Simulation summary

According to PBEsol, trigonal NiTeSe in P3m1 has a ρph(300 K) in the ab plane of 19.84 μΩ-cm, a phonon contribution to the c-axis resistivity at room temperature of 22.54 μΩ-cm, a λe-ph of 0.444 and a mean free path le of conduction electrons at room temperature of 7.224 nm. According to PBEsol, body-centered tetragonal In (+2% uniaxial strain parallel to [001]) has a ρph(300 K) in the ab plane of 7.269 μΩ-cm, a phonon contribution to the c-axis resistivity at room temperature of 7.229 μΩ-cm, a λe-ph of 0.829 and a mean free path le of conduction electrons at room temperature of 10.50 nm. As measured, unstrained In (I4/mmm) has a resistivity of 8.33 μΩ cm (in the basal plane, 298 K) and an electron–phonon coupling constant of 0.805 (inversion of superconducting tunnelling spectra). As measured, unstrained In (tetragonal, I4/mmm) has a resistivity of 8 μΩ cm (single crystal, along c, 298 K). At the r²SCAN level, rhombohedral Hf3N2 in R3m shows a ρph(300 K) in the ab plane of 90.78 μΩ-cm, a phonon contribution to the c-axis resistivity at room temperature of 65.98 μΩ-cm, a λe-ph of 0.730 and a mean free path le of conduction electrons at room temperature of 2.720 nm. According to PBEsol, tetragonal AuCu6Zn in P4/mmm (lattice fixed to that of NiCu6Zn) has a ρph(300 K) in the ab plane of 2.990 μΩ-cm, a phonon contribution to the c-axis resistivity at room temperature of 2.555 μΩ-cm, a λe-ph of 0.149 and a mean free path le of conduction electrons at room temperature of 29.73 nm. At the r²SCAN level, tetragonal YNi2Ga4 in I4/mmm (remark: doubtful) shows a ρph(300 K) in the ab plane of 40.12 μΩ-cm. According to PBEsol, RuIr2 in P-3m1 has a ρph(300 K) in the ab plane of 5.954 μΩ-cm, a phonon contribution to the c-axis resistivity at room temperature of 7.907 μΩ-cm, a λe-ph of 0.493 and a mean free path le of conduction electrons at room temperature of 6.965 nm. According to r²SCAN, Mg2La3Ag in P4/mmm has a ρph(300 K) in the ab plane of 65.90 μΩ-cm, a phonon contribution to the c-axis resistivity at room temperature of 94.03 μΩ-cm, a λe-ph of 0.673 and a mean free path le of conduction electrons at room temperature of 3.615 nm. According to r²SCAN, hexagonal SrAu5 in P6/mmm (lattice fixed to that of SrPt5) (remark: doubtful) has a ρph(300 K) in the ab plane of 44.97 μΩ-cm, a phonon contribution to the c-axis resistivity at room temperature of 11.77 μΩ-cm, a λe-ph of 0.851 and a mean free path le of conduction electrons at room temperature of 6.499 nm. According to r²SCAN, hexagonal PtAg5 in P-62m has a ρph(300 K) in the ab plane of 2.744 μΩ-cm, a phonon contribution to the c-axis resistivity at room temperature of 3.047 μΩ-cm, a λe-ph of 0.123 and a mean free path le of conduction electrons at room temperature of 40.16 nm. According to r²SCAN, RuPt2AgAl2 in P-4m2 has a ρph(300 K) in the ab plane of 20.95 μΩ-cm, a phonon contribution to the c-axis resistivity at room temperature of 67.11 μΩ-cm, a λe-ph of 0.236 and a mean free path le of conduction electrons at room temperature of 7.590 nm. At the r²SCAN level, rhombohedral HfZr2C2 in R-3m (lattice fixed to that of HfTi2C2) shows a ρph(300 K) in the ab plane of 13.00 μΩ-cm, a phonon contribution to the c-axis resistivity at room temperature of 19.28 μΩ-cm, a λe-ph of 0.169 and a mean free path le of conduction electrons at room temperature of 14.05 nm. At the PBEsol level, LaAl in I4/mmm shows a ρph(300 K) in the ab plane of 99.21 μΩ-cm, a phonon contribution to the c-axis resistivity at room temperature of 73.16 μΩ-cm, a λe-ph of 0.718 and a mean free path le of conduction electrons at room temperature of 2.753 nm. At the r²SCAN level, tetragonal MgRu2Al3 in P4/mmm shows a ρph(300 K) in the ab plane of 6.900 μΩ-cm, a phonon contribution to the c-axis resistivity at room temperature of 13.89 μΩ-cm, a λe-ph of 0.155 and a mean free path le of conduction electrons at room temperature of 23.85 nm. At the PBEsol level, NbAuAl in P-6m2 shows a ρph(300 K) in the ab plane of 43.95 μΩ-cm, a phonon contribution to the c-axis resistivity at room temperature of 71.99 μΩ-cm, a λe-ph of 0.436 and a mean free path le of conduction electrons at room temperature of 3.457 nm. At the r²SCAN level, tetragonal Ir2RhPt in I-4m2 shows a ρph(300 K) in the ab plane of 7.269 μΩ-cm, a phonon contribution to the c-axis resistivity at room temperature of 12.17 μΩ-cm, a λe-ph of 0.399 and a mean free path le of conduction electrons at room temperature of 6.727 nm. At the r²SCAN level, rhombohedral Sc2SnO in R-3m shows a ρph(300 K) in the ab plane of 22.58 μΩ-cm, a phonon contribution to the c-axis resistivity at room temperature of 98.13 μΩ-cm, a λe-ph of 0.765 and a mean free path le of conduction electrons at room temperature of 4.980 nm.